Computed values

With optB86b-vdW, we obtain for the (11-2) surface of TlPb2O2Cl3 (space group C2/m) a surface energy of 0.4 J/m². Calculations on the monoclinic indium antimonate (010) surface (space group #13) with r2SCAN+rVV10 yield a semilocal ionisation energy of 7.69 eV and a semilocal electron affinity of 6.08 eV. Calculations on the CsCl-type BiTh (110) surface with PBE yield a work function of 3.6 eV. Calculations on orthorhombic AuMg₃Pd₂ (space group #65) with r2SCAN yield a volume of 16 Å³ per atom. Calculations on TiV2Ru5Ge2 (space group R-3m) with r2SCAN yield an energy above competing phases of 9 meV/atom and a states at Fermi level of 0.47 per eV per atom. With a learned potential, on a structure that the potential relaxed and DFT didn't, we obtain for tetragonal Al₂IrOsSi (space group #107) a volume by a learned potential, on a structure that it relaxed and DFT didn't of 13.41 Å³ per atom, a formation energy by a learned potential, on a structure that it relaxed and DFT didn't of -0.584 eV per atom and an energy above rivals by a learned potential, on a structure that it relaxed and DFT didn't of 114 meV per atom. With our DFT code (r2SCAN, Freysoldt), we obtain for the Sn dopant in Al₃₀Ga₁₆B₂N₄₈ under an applied strain of +1% a (+/−) depth of -0.215 eV and a correlation energy U of 0.533 eV. Calculations on Tb2Mo4Al3C3 (space group C2/m) with r2SCAN, with faces that a learned potential relaxed and DFT didn't yield a formation energy of a 5 nm particle, from slabs that a learned potential relaxed and DFT didn't of -0.176 eV per atom. With r2SCAN+rVV10, we obtain for the hexagonal AuSiTh (10-11) surface (space group #187) a surface energy of 1.5 J/m². With r2SCAN, we obtain for tetragonal InPd₆Po₂ (space group #99) an energy of formation of -0.3 eV per atom. With r2SCAN+rVV10, we obtain for the cubic AsKRa (110) surface (space group #216) a surface energy of 0.5 J/m². With our DFT code (r2SCAN), we obtain for GaAs, doped with 10^20.15 cm⁻³ Zn, grown at 700 °C with anion share 1 a log10 of the holes per cm³ of 20.15, a log10 of the compensating charge per cm³ of 17.93 and a supersaturation of 0.0393 eV. With PBE, we obtain for the H₂N–Si(O)–Si(NH)–OH dimer with one O atom inserted into the dimer bond a strain and crowding energy of 1.00 eV per dimer and an ionisation energy of 4.73 eV. Calculations on a 4H-SiC crystal grown in hydrogen (10^−1 bar, 1900 °C, anion share 1) with Al incorporated at 10^18.9 cm⁻³ with VASP (PBEsol with hybrid band edges) (remark: hydrogen from H2 or its compound with the anion, whichever gives it the lower chemical potential) yield a log10 of the holes per cm³ of 16.56, a log10 of the compensating charge per cm³ of 15.13 and a supersaturation of -0.797 eV. Calculations on tetragonal CuGaGe₂Pr (space group #107) with r2SCAN yield a volume of 19 Å³ per atom. With r2SCAN, we obtain for trigonal lithium hexafluorohafnate (space group #162) a net moment of 0.0 μB per atom. With learned potential, on a structure that it relaxed and DFT didn't, we obtain for the (100) surface of NiSbTe (space group P213) an adsorption energy of C by a learned potential, which relaxed the structure of 4.21 eV, an adsorption energy of CH3 by a learned potential, which relaxed the structure of 0.62 eV and an adsorption energy of C less that of CH3 by a learned potential, which relaxed the structure of 3.59 eV. Calculations on the (101) surface of L10 PdZn (space group P4/mmm) with PET-MAD, on a structure that it relaxed and DFT didn't yield an adsorption energy of H by a learned potential, which relaxed the structure of -0.23 eV, an adsorption energy of CO by a learned potential, which relaxed the structure of -0.90 eV and an adsorption energy of H less that of CO by a learned potential, which relaxed the structure of 0.67 eV. Calculations on trigonal K₂Pd₇Sb₂ (space group #150) with r2SCAN+rVV10 yield a net moment of 0.0 μB per atom. With r2SCAN+rVV10, we obtain for palmierite-type strontium orthovanadate a hole self-trapping energy of 0.79 eV and a depth of the self-trapped hole's level of 2.24 eV. With r2SCAN, we obtain for antifluorite potassium monoxide (space group #225) a net moment of 0.0 μB per atom. Calculations on rhombohedral LiO₆SbTe (space group #146) with r2SCAN+rVV10 yield a theoretical band gap of 2.3 eV. With vdW-DF3-opt2, we obtain for TbGaI (space group P-3m1) (remark: 4f levels left out) a theoretical band gap of 0.0 eV. Calculations on orthorhombic barium indate with HSE06 yield a theoretical least direct gap of 2.19 eV. Measurements on it find an optical gap of 2.94 eV (at an unstated temperature, by diffuse reflectance spectroscopy, on a polycrystal).